DFT results

| Compound | Space group | Theory | Result | observed |
|---|---|---|---|---|
| ceria (cerium(IV) oxide) | Fm$\bar{3}$m | DFT-PBEsol | mean atomic volume 13.1 Å^3/atom | volume = 13.20 Å³/atom (diffraction) |
| Zr4V2C3 | P31m | DFT-r2SCAN | electronic density of states near the Fermi level (within about 0.2 eV) 0.953 states/eV per atom | - |